Task: estimate the DFT-r2SCAN result for Ho$_{2}$AlGe$_{2}$ in Immm, #71.
Answer: bulk modulus B 89 GPa

Q: What does r2SCAN+U give for FeAl$_{8}$Mo$_{7}$O$_{24}$ in Pm, #6?
A: The shear modulus G is 63 GPa and the elastic modulus (E) is 164 GPa.

Q: What does r2SCAN+rVV10 give for Cd$_{2}$TeSe in P-4m2, #115?
A: The E$_{form}$ is -0.61 eV per atom.

Q: What does DFT-r2SCAN give for Li$_{4}$BaSrCaSi$_{2}$N$_{6}$ in P1, #1?
A: The crystallographic density D$_{x}$ is 3.65 g/cc, the signed distance to the hull of all other phases (positive above) is 57 meV atom⁻¹ and the E$_{coh}$ is 4.37 eV per atom.

Task: estimate the DFT-r2SCAN result for the (001) surface of CaAlSiBO6 in C2 (remark: perhaps lowered by a distortion).
Answer: surface energy σ 1.63 J/m^2

Q: What does DFT-r2SCAN give for Na2ThMoO6 in Cmc21?
A: The E$_{form}$ is -2.68 eV per atom.

Q: What does DFT-r2SCAN give for the (010) surface of NbGaGe in Cmcm (remark: on (010), next to Nb)?
A: The dissociative adsorption barrier of gas-phase H$_{2}$ (r2SCAN) is 0.19 eV, the r²SCAN barrier height ΔE‡ for dissociating adsorbed H$_{2}$ is 0.40 eV, the transition-state (TS) energy for H$_{2}$ splitting at the r2SCAN level is 0.19 eV and the DFT-r2SCAN energy of side-by-side H$_{2}$ dissociation products is 0.12 eV.

Q: What does DFT-r2SCAN give for Sr5Rh16O32 in Cm?
A: The computed band gap is 0.00 eV.

Task: estimate the r2SCAN+rVV10 result for BiSnNb$_{2}$S$_{4}$ in P3m1, #156.
Answer: V/N 21.4 Å³/atom

Task: estimate the r2SCAN+rVV10 result for KAlTa4Te4 in P4/m.
Answer: bulk modulus B 17 GPa

Task: estimate the DFT-r2SCAN result for AgZnSiO$_{2}$(BO$_{3}$) in P6$_{5}$, #170.
Answer: particle flatness (Wulff model) 1

Task: estimate the r2SCAN+U result for GaVO$_{3}$ in P-1, #2.
Answer: bulk modulus B 176 GPa

Q: What does DFT-r2SCAN give for Ca$_{10}$Ac$_{5}$P$_{4}$NI$_{20}$ in P1, #1?
A: The bulk modulus B is 11 GPa.

Task: estimate the r2SCAN+rVV10 result for RbMgCl3 in Pm-3m.
Answer: E$_{form}$ -2.30 eV per atom

Q: What does DFT-r2SCAN give for HgInS$_{2}$ in R-3m, #166?
A: The total magnetic moment per atom is 0.00 μ_B/atom.

Q: What does DFT-r2SCAN give for a (001)-oriented surface of Sn$_{4}$GeO$_{5}$ in P4/n, #85?
A: The surface energy σ is 0.11 J/m^2.

Task: estimate the DFT-r2SCAN result for PdPtGa in Pnma, #62.
Answer: total magnetic moment per atom 0.00 μ_B/atom

Task: estimate the r2SCAN+rVV10, against HSE06's band edges result for V$_{\mathrm{K}}$ in K$_{3}$TlNbO$_{3}$F$_{3}$ in I4mm, #107.
Answer: E$_{C}$ − E$_{D}$ 1.86 eV, E$_{A}$ − E$_{V}$ 1.06 eV and depth of the defect's deepest level from the nearer band edge 1.06 eV

Task: estimate the DFT-HSE06 result for BSe in R3m.
Answer: computed band gap 2.63 eV

Q: What does DFT-r2SCAN give for Pr$_{2}$TcO$_{5}$ in I4/m, #87?
A: The crystallographic density D$_{x}$ is 6.54 g/cc and the signed distance to the hull of all other phases (positive above) is 3 meV atom⁻¹.

Q: What does DFT-r2SCAN give for Y3Bi5O12 in I-43m?
A: The self-trapping energy for holes is 0.55 eV and the ε$_{STH}$ − ε$_{VBM}$ is 1.36 eV.

Q: What does DFT-r2SCAN give for Ni2CuZn2Si in P4/mmm?
A: The V/N is 11.6 Å³/atom.

Q: What does DFT-PBEsol give for WOsIr$_{2}$ in P2/m, #10?
A: The V/N is 14.3 Å³/atom.

Measurements on MgAl2O4 (Fd-3m) find a volume of 9.45 Å³/atom (diffraction).
Q: What does DFT-r2SCAN give for MgAl$_{2}$O$_{4}$ in Pmma, #51?
A: The V/N is 9.5 Å³/atom.

Task: estimate the r2SCAN+rVV10 result for interstitial H in NaMo3Te3 in P63/m (remark: may include the filling of a band).
Answer: binding energy of a single interstitial H atom -0.45 eV

Task: estimate the r2SCAN+rVV10 result for the (112) surface of Pd4Pt2Au3Bi in Imm2.
Answer: surface energy σ 1.71 J/m^2

Q: What does DFT-r2SCAN give for a (010)-oriented surface of CsRe$_{2}$O$_{6}$ in Cmmm, #65?
A: The surface energy σ is 0.28 J/m^2.

Task: estimate the DFT-HSE06 result for HfZrO4 in P-4m2.
Answer: computed band gap 5.97 eV

Task: estimate the DFT-r2SCAN result for V$_{\mathrm{O}}^{×}$ in GaAl(BO$_{3}$)$_{2}$ in Cc, #9 (μ_O at the O-rich limit).
Answer: defect formation enthalpy ΔH$_{f}$ 4.91 eV

Experimentally, MoO3 (Pnma) has a formation enthalpy of -180.3 kcal/mol (orthorhombic MoO3 type, 298 K).
Q: What does HSE06+D3 give for alpha-MoO$_{3}$ in Pnma, #62?
A: The E$_{form}$ is -1.78 eV per atom.

Task: estimate the DFT-r2SCAN result for Ti4PbC3 in R-3m.
Answer: V/N 12.8 Å³/atom

Task: estimate the DFT-r2SCAN result for Ir$_{2}$Ga$_{2}$Si in Pbcn, #60.
Answer: E$_{form}$ -0.54 eV per atom